monoclinic PtS4Sn in P2/m, isolated sheet, 2 layers; PBE; calculated band gap 1.23 eV
trigonal N3TiVZr (11-20) surface in P3m1, 7.6 Å film; r²SCAN; calculated band gap 0.00 eV
InGaAlAs3 in P3m1; HSE06; calculated band gap 0.74 eV
Ni3Pt, (111)-oriented slab, about 8 Å thick, with Mn for the outermost Pt; PBE; calculated band gap 0.00 eV
SiO2, (110) film, about 11 Å thick, with Se for the outermost O; HSE06; calculated band gap 3.71 eV
C54-Si2Ti (100) surface, 6.0 Å film; PW91; calculated band gap 0.00 eV; vs measured: bulk Si2Ti (Fddd): band gap 0 eV (a metal, no gap)
monoclinic S3SeSn2 in Cm; LDA; calculated band gap 1.00 eV
cubic Ta (111) surface in Im-3m, 10.4 Å film; LDA; calculated band gap 0.00 eV; vs measured: bulk Ta (Im-3m): band gap 0 eV (a metal, no gap)
rock-salt InN (110) surface, 9.8 Å film; PBEsol; calculated band gap 0.00 eV; vs measured: bulk InN (phase not stated): band gap 0.7 eV (approximate, revised value)
corundum-type In2O3 (0001) surface, 9.7 Å film; HSE06@PBE; calculated band gap 2.82 eV; vs measured: bulk In2O3 (corundum (α), R-3c): optical gap 3.7 eV
orthorhombic Ge2PdRu (010) surface in Pmn2_1, 11.6 Å film; PBE; calculated band gap 0.00 eV
NaSbZn, (100)-oriented slab, about 11 Å thick, with In for the outermost Na; PBEsol; calculated band gap 0.00 eV
monoclinic GeO4Si (001) surface in C2, 6.3 Å film; r²SCAN; calculated band gap 3.57 eV
tetragonal Al2LaO6Y in P4/mmm; PBE0+D3(BJ); calculated band gap 5.30 eV
hexagonal GaS in P6_3mc, isolated sheet, 2 layers; PBEsol+D3; calculated band gap 1.98 eV; vs measured: GaS (2H hexagonal, P63/mmc): band gap 2.7 eV (few layers, 5 layers, spectroscopic imaging ellipsometry)
Janus SSeSn; GLLB-SC; calculated band gap 1.54 eV; vs measured: SSeSn (alloy, P-3m1): band gap 1.59 eV (nanostructure, diffuse reflectance)